First-principles data

[r2SCAN+D3(BJ)+SOC] AgCNS [Pnnm], -0.75% biaxial strain in the (001) plane: theoretical band gap = 2.78 eV [experimental value: AgCNS (C2/c): band gap 3.4 eV (powder, nanostructure, diffuse reflectance)]
[CAM-B3LYP] K2Rb2SeS [Pmn21]: theoretical band gap = 5.70 eV
[HSE06] Hf3Nb5Ru4 [I4/mmm], +1% uniaxial strain along [001]: theoretical band gap = 0.00 eV
[PBEsol] K3BO3 [P63/m], on the lattice of Tl3BO3: theoretical band gap = 1.35 eV
[LDA] MgInBr2Cl [P4/mmm], +3% uniaxial strain along [110], other dimensions held: theoretical band gap = 2.44 eV
[HSE06] Zn4Mg3O7 [R3m], +3% biaxial strain in the (0001) plane, other dimensions held: theoretical band gap = 2.86 eV
[rVV10] hexagonal boron nitride, +4.5% shear strain between [1-100] and [0001]: theoretical band gap = 4.12 eV [experimental value: unstrained BN (hexagonal, P63/mmc): band gap 6.4 eV (approximate)]
[PBE0-1/3] Zn2Ba2AsSbF2 [P4mm]: theoretical band gap = 1.69 eV